Simulation summary

Formula	Symmetry	Case	Theory	Atomic volume [Å³/atom]	measured
GeSi2	#119	biaxial ε∥ = -3%, (001) plane	r2SCAN	20.1	-
BaCu3O4	Cmmm	+3% biaxial strain in the (010) plane	PET-OMat-S (machine-learned potential)	16.2	unstrained BaCu3O4 (Cmmm): volume = 14.97 Å³/atom (diffraction)